formula & space group & system & lab value & functional & atomic volume [A^3/atom] \\
\hline
Li2CoF6 & P42/mnm & - & - & r2SCAN+U & 9.9 \\
EuIF & R-3m & - & - & r2SCAN+rVV10 & 28.3 \\
KNaCdTe2 & C2/m & - & - & PBE & 36.3 \\
UNbO4(OH)2 & Cm & - & - & r2SCAN+rVV10 & 12.6 \\
Tl2CuGaF6 & I4/mmm & no spin & - & r2SCAN+U & 15.2 \\
NaSr2Ni3 & P63/mmc & - & - & r2SCAN & 28.1 \\
CrVS3 & R-3 & - & - & r2SCAN+rVV10 & 16.8 \\
ReGa2Ge & P21/c & no spin & - & PBE & 18.7 \\
SrAc2O4 & I-42d & - & - & r2SCAN & 16.7 \\
Sc4Hf3Os5 & P3m1 & - & - & r2SCAN & 17.6 \\
BiOF & R-3m & - & BiOF (P4/nmm): volume = 14.57 Å³/atom (diffraction) & PBE & 16.5 \\
BaYAgTe3 & Cmcm & - & volume = 31.42 Å³/atom (diffraction) & r2SCAN+rVV10 & 32.0 \\
H2TeO4 & P21/c & - & - & r2SCAN+rVV10 & 9.6 \\
Cs4Pb4Sn5 & Cm & - & - & PBE & 48.0 \\
PbSnSe2 & Pmn21 & - & - & r2SCANh & 29.1 \\
CsIO3 & R3m & - & volume = 20.37 Å³/atom (296 K, diffraction) & PBE & 22.2 \\
Rb2LiYP2 & P-4m2 & - & - & r2SCAN & 28.7 \\
Mn3GaV2O8 & P1 & - & - & r2SCAN & 10.9 \\
AgSH & Fdd2 & - & - & r2SCAN & 18.7 \\
PuNi3-type GdFe3 & - & - & volume = 15.70 Å³/atom (diffraction) & PBE & 15.4 \\
Cd2UF7 & I4/mmm & - & - & r2SCAN & 12.7 \\
Na2TeO3 & Cmc21 & - & Na2TeO3 (P21/c): volume = 14.67 Å³/atom (diffraction) & r2SCAN & 16.8 \\
Na14Mn2O9 & P-3 & - & volume = 14.41 Å³/atom (diffraction) & r2SCAN & 14.0 \\
C8N4S8 & P-1 & - & - & r2SCAN+D4 & 20.0 \\